KLuO2 in R-3m
functional: HSE06
calculated Eg^dir: 5.377 eV

orthorhombic Zr3Mg in Pmmm, no. 47, in the Zr3Zn lattice
functional: PBEsol
electronic DOS in a window of about ±0.2 eV centered on the Fermi energy: 0.939 states/eV per atom
polarization-averaged intraband plasma energy: 4.301 eV
directionally averaged resistivity–mean free path product: 11.30 10⁻¹⁶ Ω m²

RhCu3 in P-6m2
functional: PBEsol
directionally averaged resistivity–mean free path product: 7.011 10⁻¹⁶ Ω m²
product of resistivity and electron mean free path in the ab plane: 5.968 10⁻¹⁶ Ω m²
(ρλ)_c: 10.78 10⁻¹⁶ Ω m²
Poisson's ratio (Voigt–Reuss–Hill average): 0.336
speed of sound (longitudinal, polycrystalline): 5.354 km s⁻¹
S-wave velocity of the polycrystalline material: 2.661 km s⁻¹

orthorhombic NbGa in Cmmm, no. 65
functional: r2SCAN+rVV10
cell volume per atom: 16.3 Å^3/atom

trigonal MgHgZnSe3 in P3m1, no. 156
functional: PET-MAD-S 1.6 (machine-learned potential)
cell volume per atom: 26.2 Å^3/atom

Ti2ZrVGe2 in P-4m2
functional: LDA
remark: doubtful: it includes the strain energy of another functional's geometry
ΔH_mix relative to TiVGe (P4/nmm) and TiZrGe (P4/nmm): 33.48 meV/atom

tetragonal Sr2RuAuSi2 in P-4m2, no. 115
functional: r2SCAN+rVV10
remark: doubtful: it includes the strain energy of another functional's geometry
heat of formation: -0.47 eV/atom

trigonal Cd2Zn4SeTe5 in P3m1, no. 156
functional: PBEsol+D3(BJ)+U
direction-averaged hole mass mh (harmonic mean): 0.206 mₑ

orthorhombic W5Au in Cmmm, no. 65
functional: MS-PBEl
cell volume per atom: 15.9 Å^3/atom

Zn2ZrO4 in Imma
functional: PBEsol
cell volume per atom: 11.8 Å^3/atom

trigonal InSiTe3 in P-31m, no. 162
functional: r2SCAN+rVV10
cell volume per atom: 31.3 Å^3/atom

PdCu3 in R-3m
functional: HISS
cell volume per atom: 12.8 Å^3/atom
measured: PdCu3 (P4/mmm): volume = 12.50 Å³/atom (diffraction)

cubic MnCu4In in F-43m, no. 216, [110] axis strained uniaxially by +3%
functional: PBEsol
electronic DOS in a window of about ±0.2 eV centered on the Fermi energy: 0.304 states/eV per atom
electron spin polarization in an energy window around EF: 38.25 %
largest atomic spin magnetic moment: 3.947 μB
strain-induced change in total energy: 4.862 meV/atom
σ (uniaxial, tension positive): 3.920 GPa
measured: unstrained MnCu4In (P63mc): ordered moment = 4.5 μB (for Mn, at 22 K, by neutron diffraction)

tetragonal Ag2AlBS4 in I-4, no. 82, under biaxial strain of -1.5% in the (001) plane
functional: PBEsol0
calculated Eg^dir: 4.036 eV

orthorhombic SnO in Pmn21, no. 31
functional: r2SCAN+rVV10
lattice parameter a: 3.313 Å
unit-cell parameter b: 5.774 Å
lattice parameter c: 3.951 Å
theoretical density: 5.920 g cm⁻³
⟨dNN⟩: 2.125 Å
measured: SnO (tP4, P4/nmm): density = 6.45 g/cm³

rhombohedral InGaZnO4 in R3m, no. 160, [11-20] axis strained uniaxially by -3%
functional: optPBE-vdW
strain-induced change in total energy: 5.503 meV/atom
σ (uniaxial, tension positive): -4.801 GPa